Computed values

Within DFT (PBEsol), Cs3TaS4 (I-43m, no. 217) (in the unit cell of Tl3TaS4) is found to have a static permittivity of 7.
Within HSE06 hybrid DFT, Rb2KTlBr4 (P2/m, no. 10) (in the unit cell of Rb2KTlI4) is found to have a calculated band gap of 4.7 eV.
3R-MoSe2 (R3m, no. 160) (-2.4% axial strain in the [0001] direction) was studied in r2SCAN+D3(BJ), where its calculated band gap equals 0.9 eV. In experiments on MoSe2 (R3m), the optical gap is 1.54 eV (nanostructure, 1 layer, photoluminescence).
HfNbZn6 (P4/mmm, no. 123) was studied in r2SCAN meta-GGA, where its phonon-limited resistivity at 300 K equals 27 μΩ cm.
Mg3AsCl3 (Pm-3m) was studied in HSE06 hybrid DFT, where its calculated band gap equals 3.1 eV.
Within HISS, Ti3Pd5 (P4/mmm, no. 123) ((001)-plane biaxial strain: +3%, cell clamped out of plane) is found to have a density of states within about 0.2 eV of the Fermi level of 0.400 states/eV per atom, an energy relative to the unstrained cell of 32.07 meV/atom and a mean in-plane stress, positive in tension of 10.49 GPa.
AlPO4 (P21) (+1.2% biaxial strain in the (001) plane) was studied in DFT-LDA, where its calculated smallest direct gap equals 5.649 eV.
Within rev-vdW-DF2, HfPt2S6 (R-3, no. 148) is found to have a volume of 20 Å³/atom.
Within HISS, chalcopyrite AgInTe2 (at 1 GPa) is found to have a calculated smallest direct gap of 1.440 eV. In experiments on AgInTe2 (I-42d) at ambient pressure, the smallest direct gap is 1.12 eV (300 K, absorption).
Within DFT (PBEsol), PtPd2In (P4/mmm, no. 123) is found to have a density of states within about 0.2 eV of the Fermi level of 0.807 states/eV per atom, a mean Fermi velocity of 3.615 10⁵ m/s, a shear modulus (Hill average) of 58.26 GPa, a Young's modulus (Hill average) of 158.7 GPa, an elastic constant C11 of 238.3 GPa and an elastic constant C12 of 163.4 GPa.
Within r2SCAN meta-GGA, Ru2Pt (P63/mmc, no. 194) is found to have a phonon-limited resistivity at 300 K of 14 μΩ cm.
Zr2Ni2Si (Immm, no. 71) was studied in DFT (PBEsol), where its density of states within about 0.2 eV of the Fermi level equals 0.870 states/eV per atom, its shear modulus (Hill average) equals 55.46 GPa, its Young's modulus (Hill average) equals 150.1 GPa, its Drude plasma energy (mean over directions) equals 3.982 eV, its resistivity times mean free path, ρλ (mean over directions) equals 10.83 10⁻¹⁶ Ω m² and its Poisson's ratio (Hill average) equals 0.353.
Within PET-OMat-S (machine-learned potential), AgAu2PSe4 (I222) (at 1.5 GPa) is found to have a volume of 24 Å³/atom.
Within DFT (PBEsol), Mo3Ag (Pm-3n) is found to have a bulk modulus of 247 GPa.
NiAlSn (F-43m, no. 216) was studied in DFT (PBEsol), where its bulk modulus equals 116 GPa.
Within rVV10, Ti3S2Se3Te (P3m1) is found to have a volume of 22 Å³/atom.
Within DFT-LDA, GeSiCSn (R3m, no. 160) is found to have a lowest optical phonon at the zone centre (negative if imaginary) of 93.93 cm⁻¹.
Within rMS-RPBEl, Zr6Ga2P (P-62m, no. 189) is found to have a density of states within about 0.2 eV of the Fermi level of 0.888 states/eV per atom.
Within GAM, MnCu4In (F-43m) is found to have an energy of formation of -0.1 eV/atom.
Within r2SCAN meta-GGA, SrPdAuSi2 (I-4m2) (-2.4% uniaxial strain along [110]) is found to have a mean transverse strain of 0.828 %.
CsInO2 (R-3m, no. 166) was studied in PET-OMAD-S (machine-learned potential), where its elastic constant C44 equals 30.66 GPa, its Poisson's ratio (Hill average) equals 0.290, its longitudinal speed of sound in a polycrystal equals 4.629 km/s, its transverse speed of sound in a polycrystal equals 2.516 km/s and its elastic Debye temperature equals 327.3 K.
Within v2-sregTM, Cd4SbAsBr2 (I-4) is found to have a hole mass (harmonic mean over directions) of 0.896 m_e.
Within HSE06 hybrid DFT, ordered In0.8Ga0.2As0.4Sb0.6 (R3m, no. 160) is found to have a volume of 31 Å³/atom.
ordered Li2S0.5Se0.5 (P4/mmm, no. 123) was studied in DFT (PBEsol), where its bulk modulus equals 38 GPa.
BaPtWO6 (P312) was studied in MS1, where its calculated smallest direct gap equals 2.039 eV.
ordered In0.6Ga0.2Al0.2P (Cm, no. 8) was studied in r2SCAN meta-GGA, where its lowest optical phonon at the zone centre (negative if imaginary) equals 62.02 cm⁻¹.
Within PET-OMat-S (machine-learned potential), CdHfZn (I4mm, no. 107) (remark: without LO-TO splitting) is found to have a top optical phonon of 166 cm-1.
Rb3NbSe4 (I-43m, no. 217) was studied in PET-OMat-S (machine-learned potential) (remark: doubtful: the cell is unstable against strain in DFT), where its elastic constant C11 equals 30.04 GPa, its elastic constant C12 equals 3.07 GPa and its elastic constant C44 equals -1.77 GPa.
Within MACE-MPA-0+D3(BJ) (machine-learned potential), ordered Hf0.5Ti0.5NBr (P2/m, no. 10) is found to have an energy of formation of -1.8 eV/atom.
Within r2SCAN meta-GGA, zinc-blende HgSe (F-43m) (-2% biaxial strain in the (110) plane) is found to have a lowest optical phonon at the zone centre (negative if imaginary) of 118.7 cm⁻¹.
Ge5SnS5Te (P3m1) was studied in rVV10, where its volume equals 25 Å³/atom.
Within HSE06 hybrid DFT, Sc2Ag2C (R-3m, no. 166) is found to have a density of states within about 0.2 eV of the Fermi level of 0.315 states/eV per atom.